Simulation summary

| Crystal | Symmetry | Functional | Remark | Cell volume per atom [Å³ per atom] | measured |
|---|---|---|---|---|---|
| MgO | F-43m | MACE-MPA-0 (machine-learned potential) | - | 12 | MgO (Fm-3m): volume 9.28 Å³/atom (77 K, diffraction) |
| In2GaSb3 | P3m1 | PET-OMAD-S (machine-learned potential) | - | 33 | - |
| Sb2SeTe2 | R3m | PBE+D4 | - | 30 | Sb2SeTe2 (R-3m): volume 30.32 Å³/atom (302 K, diffraction) |
| Mg4AsBr5 | P-62m | SCAN | - | 29 | - |
| SbScSe2Te | R3m | PET-OMat-S+D3(BJ) (machine-learned potential) | - | 26 | - |
| GaAlNAs | P3m1 | DFT-PBEsol | - | 16 | - |
| InBiSc2Te6 | Pm | DFT (LDA) | - | 30 | - |
| Pt3ZnNi2 | C2/m | MACE-MPA-0 (machine-learned potential) | - | 14 | - |
| CaAg2P2 | I4/mmm | SevenNet-l3i5 (machine-learned potential) | - | 19 | - |
| B1 HfC | - | WC | - | 12 | - |
| ThCr2Si2-type BaFe2As2 | - | DFT-PBE | doubtful | 20 | volume 20.43 Å³/atom (293 K, diffraction) |
| Bi2P2Te3 | C2/m | DFT-PBEsol | - | 27 | - |
| In2H2Cl3F | Fmmm | PET-MAD-S 1.6 (machine-learned potential) | - | 22 | - |
| ordered InAs0.6Sb0.4 | Cm | PBEsol+D3(BJ) | - | 30 | - |
| Rb2KAsClF5 | I4mm | DFT-PBEsol | - | 24 | - |
| In4Ga2PAs5 | Cm | SevenNet-l3i5 (machine-learned potential) | - | 27 | - |